With DFT-PBEsol, we obtain for Al6GaP4As3 [R3m] ((0001) in-plane biaxial strain of -1.6%) a me* of 0.32 m_e.
Calculations on arsenopyrite-type IrN2 ([010] axis strained uniaxially by +1%) with hybrid DFT (HSE06) yield a computed lowest direct band-gap energy E_dir of 1.800 eV, a reciprocal of the direction-averaged inverse hole effective mass of 0.376 m_e, a ΔE vs. the undeformed cell of 2.357 meV per atom and a tension-positive uniaxial stress of 8.566 GPa.
Calculations on Sc4Te3Se [Cmmm] with rVV10 yield a computed band gap Eg of 0.00 eV.
Calculations on LaCuInGa2 [Imm2] with PET-OMat-S (machine-learned potential) yield an E_f of -0.49 eV per atom.
Calculations on Te [P3121] (+1.2% uniaxial strain along [0001]) with PBEsol+D3 (remark: doubtful: it relaxed to a cell whose proportions differ from the given one's by over 8%) yield a computed band gap Eg of 0.00 eV. Measurements on unstrained Te (P3121) find a band gap of 0.32 eV (300 K, direct).
Calculations on HfPd4Al3 [R-3m] with WC yield a DOS within ~0.2 eV of EF of 0.486 states/eV per atom.
Calculations on CsCdAlP2 [C2/m] with DFT (r2SCAN) yield a density of 3.904 g cm⁻³, a nearest-neighbor distance averaged over all atoms of 2.691 Å, an a of 13.73 Å, a cell parameter along the b axis of 4.146 Å, a unit-cell edge length c of 10.11 Å and a lattice parameter β (conventional cell) of 98.66 °.
Calculations on K2CdSiSe4 [I-42m] with WC yield an average volume per atom of 31.5 Å^3/atom.
Calculations on Nb12WO33 [C2] ((100) in-plane biaxial strain of -1%) with hybrid DFT (HSE06) yield an a of 22.50 Å, a cell parameter along the b axis of 3.771 Å, a unit-cell edge length c of 17.60 Å, a density of 4.844 g cm⁻³, a nearest-neighbor distance averaged over all atoms of 1.840 Å and a min. Nb–1NN distance of 1.768 Å. Experimentally, Nb12WO33 (C2) has a = 22.3, b = 3.828, c = 17.749 Å (single crystal, single-crystal X-ray diffraction, on the paper's own axes).
Calculations on Co2AlInO8 [P-1] (ferromagnetic configuration) with hybrid DFT (HSE06) yield a magnetization M of 0.33 μB/atom.
Calculations on Ag5Li3 [P4/mmm] (+1% biaxial strain in the (110) plane) with DFT (r2SCAN) yield an out-of-plane strain normal to (110) of -1.000 %.
Calculations on 6H-ZnS [P6_3mc] ((10-10) in-plane biaxial strain of +2%) with PBEsol0 yield a computed band gap Eg of 3.62 eV. In the lab, unstrained ZnS (6H, P63mc) shows a band gap of 3.84 eV.